Computed values

compound; space group; case; expt.; theory; remark; result
PbSn3S2Se2; -; 2D form, -0.75% biaxial strain in its plane; -; PBE; doubtful; electron affinity χ 3.26 eV
rhombohedral AgCo3Nb2; R-3m, no. 166; -; -; PBE; -; "average DOS within approximately ±0.2 eV of the Fermi level 1.523 states/eV per atom; spin polarization ratio near the Fermi energy -17.96 %; maximum local spin moment 1.359 μB"
trigonal Al2GaP3; P3m1, no. 156; -; -; GW (G0W0@PBE); -; calculated band-gap energy 2.23 eV
orthorhombic Al3As2Sb; Imm2, no. 44; +2% uniaxial strain along [010], other dimensions held; -; HSE06@PBE; -; calculated Eg (direct) 1.627 eV
monoclinic Ga3In2P3As2; Cm, no. 8; -1.5% biaxial strain in the (100) plane; -; HSE06@PBE; -; calculated Eg (direct) 1.251 eV
orthorhombic HfPbLi2Se4; Pmm2, no. 25; at 1 GPa; -; PBEsol; -; "lattice parameter along the a axis 3.863 Å; b-axis lattice constant 5.399 Å; c lattice constant 8.524 Å; volumetric mass density 6.683 g/cm3; average nearest-neighbor distance 2.685 Å; shortest Se–X distance (X in the first shell) 2.620 Å"
orthorhombic WHfO4; Pmmm, no. 47; -; -; PET-OMAD-S (machine-learned potential); -; minimum optical phonon frequency ω_min at the Γ point (imaginary modes negative) 42.45 cm⁻¹
tetragonal RuHfCa2O6; I4/m, no. 87; -; -; LDA; doubtful: it includes the strain energy of another functional's geometry; formation energy per atom -3.04 eV atom⁻¹
triclinic Cr2Pb3Ge4O14; P1, no. 1; -; -; r2SCAN; -; magnetization M 0.26 μ_B/atom
L11 CuNi; -; -; -; PBEsol; -; formation energy per atom 0.01 eV atom⁻¹
cubic PbCa3; Pm-3m, no. 221; -; -; LDA; -; average volume per atom 29.4 Å³/atom
tetragonal NiCoFe2; P4mm, no. 99; -; -; PBEsol; -; "lattice parameter along the a axis 2.482 Å; c lattice constant 20.99 Å; volumetric mass density 8.832 g/cm3; average nearest-neighbor distance 2.475 Å; shortest Fe–X distance (X in the first shell) 2.462 Å; longest Fe–neighbour distance in the first coordination sphere 2.488 Å"
rhombohedral GeSe; R3m; -; GeSe (gamma, hexagonal layered, P63mc): highest zone-centre phonon 269 cm⁻¹ (Raman spectroscopy); PBE; without LO-TO splitting; highest-frequency Γ mode without LO–TO splitting 156 cm⁻¹
tetragonal Zr2SrBaO6; P4/mmm, no. 123; -0.8% biaxial strain in the (110) plane; -; PBE; -; "lattice parameter along the a axis 4.200 Å; c lattice constant 8.343 Å; volumetric mass density 5.680 g/cm3; average nearest-neighbor distance 2.256 Å; shortest Ba–X distance (X in the first shell) 2.950 Å; longest Ba–neighbour distance in the first coordination sphere 3.001 Å"
monoclinic TaAlO4; C2/m, no. 12; -2.25% uniaxial strain along [010], other dimensions held; -; PBEsol; doubtful; conduction-band effective mass 1.22 m_e
Pt10In2CS; Pmmm; at 3 GPa; -; PBE; -; average volume per atom 15.5 Å³/atom
orthorhombic NbBiBa2O6; Pmm2, no. 25; -; NbBiBa2O6 (double perovskite, R-3): smallest direct gap 3.24 eV (film, UV-vis transmission and reflection); revTPSS; -; calculated Eg (direct) 2.303 eV
wurtzite CdO; -; +3% biaxial strain in the (11-20) plane; -; PBE; -; "energy relative to the unstrained structure 8.697 meV/atom; ⟨σ∥⟩ (tension positive) 2.997 GPa"
orthorhombic AuPd2; Cmcm, no. 63; at 8 GPa; -; vdW-DF-C09; -; average DOS within approximately ±0.2 eV of the Fermi level 1.191 states/eV per atom
orthorhombic BiAgAsI; Pmc21, no. 26; -; -; PBEsol; -; "volumetric mass density 7.364 g/cm3; average nearest-neighbor distance 2.672 Å; lattice parameter along the a axis 3.668 Å; b-axis lattice constant 5.310 Å; c lattice constant 12.01 Å; avg. 1NN shell distance (Bi site) 2.664 Å"
tetragonal YSi2NbO8; I-4, no. 82; +1.5% biaxial strain in the (100) plane; -; SevenNet-0+D3(BJ) (machine-learned potential); -; average volume per atom 10.3 Å³/atom
hexagonal PdLi2; P6/mmm, no. 191; -; volume 14.02 Å³/atom (diffraction); PBE; -; average volume per atom 14.1 Å³/atom
orthorhombic Al2NiCo; Pmmm, no. 47; -; -; PBE; -; "volumetric mass density 5.986 g/cm3; average nearest-neighbor distance 2.484 Å"
GeSSe; -; 2D form, -1.2% uniaxial strain in its plane, at right angles to a shortest lattice vector; -; PBE; -; "average nearest-neighbor distance 2.476 Å; vertical distance between the top and bottom atoms 2.920 Å; shortest Se–X distance (X in the first shell) 2.548 Å; longest Se–neighbour distance in the first coordination sphere 2.557 Å; transverse in-plane strain ε_trans 0.522 %"